DFT results

Formula; Symmetry; System; measured; Theory; Remark; Result
HfMoN₂; P-6m2; -; -; DFT (PBEsol); -; density of states within about 0.2 eV of the Fermi energy 0.373 states/eV per atom
MnCoAlSi; F-43m; -0.75% uniaxial strain along [111]; -; vdW-DF-C09; doubtful; density of states within about 0.2 eV of the Fermi energy 0.745 states/eV per atom
CsCl-type AlRu; -; on the lattice of TiRu; unstrained AlRu (Pm-3m): shear modulus = 106 GPa (polycrystal, experimental column of Table 8), Young's modulus = 271 GPa (polycrystal, experimental column of Table 8); optB88-vdW; -; "density of states within about 0.2 eV of the Fermi energy 0.896 states/eV per atom; mean Fermi velocity ⟨vF⟩ 5.008 10⁵ m/s; isotropic shear modulus μ (Hill approximation) 80.19 GPa; Young's modulus E in the Hill approximation 202.7 GPa; second-order elastic constant C11 234.0 GPa; second-order elastic constant C12 97.71 GPa"
ZrWS₄; P2/m; -; -; rev-vdW-DF2; -; average distance from the S site to its 3 nearest neighbors 2.495 Å
Ca₃Ag₃P₂As; P-6; -1% uniaxial strain along [1-100]; -; DFT (PBEsol); -; mean lateral strain ε_lat 0.269 %
SrCd2Ge2; I4/mmm; -; -; SevenNet-l3i5 (machine-learned potential); -; formation energy per atom -0.3 eV atom⁻¹
rutile TiO₂; -; -; bulk modulus = 206 GPa (rutile); PET-OMat-S (machine-learned potential); -; bulk modulus 210 GPa
Ni₃Sn₂Sb₂; C2/m; -; -; DFT (PBE); -; density of states within about 0.2 eV of the Fermi energy 0.437 states/eV per atom